CaSO4 (P6222): calculated and measured properties

Volume
- calculated, DFT-r2SCAN: 14.75 Å³/atom
- calculated, DFT (LDA): 13.93 Å³/atom
- calculated, r2SCAN+rVV10: 14.57 Å³/atom
- calculated, MACE-MPA-0 (machine-learned potential): 15.32 Å³/atom
- calculated, DFT-PBEsol: 14.57 Å³/atom
- calculated, DFT-PBE: 15.26 Å³/atom
- measured: 14.73 Å³/atom (diffraction)

Density
- calculated, DFT-PBEsol: 2.586 g/cm³
- calculated, DFT-r2SCAN: 2.55 g/cm³
- calculated, r2SCAN+rVV10: 2.59 g/cm³
- calculated, DFT-PBE: 2.47 g/cm³
- measured: 2.61 g/cm³ (soluble anhydrite, 298 K)

Lattice constant c
- calculated, DFT-PBEsol: 6.249 Å
- measured: 6.3 Å (diffraction)
- measured: 6.303 Å (γ (soluble anhydrite), neutron powder diffraction)
- measured: 6.34 Å (γ (soluble anhydrite))

Formation energy
- calculated, DFT-r2SCAN: -2.378 eV/atom
- calculated, DFT (LDA): -2.645 eV/atom
- calculated, DFT-PBE: -2.18 eV/atom
- calculated, DFT-PBEsol: -2.316 eV/atom
- calculated, MACE-MPA-0 (machine-learned potential): -2.377 eV/atom
- calculated, r2SCAN+rVV10: -2.42 eV/atom
- measured: -1423.7 kJ/mol, or -2.4593 eV/atom (formation enthalpy, soluble α, 298.15 K)
- measured: -340.64 kcal/mol, or -2.4619 eV/atom (formation enthalpy, α, soluble)
- measured: -339.21 kcal/mol, or -2.4516 eV/atom (formation enthalpy, soluble, β)

Lattice constant a
- calculated, DFT-PBEsol: 6.961 Å
- measured: 6.99 Å (γ (soluble anhydrite))
- measured: 6.97 Å (γ (soluble anhydrite), hexagonal, may retain under 0.05 H2O)
- measured: 6.969 Å (diffraction)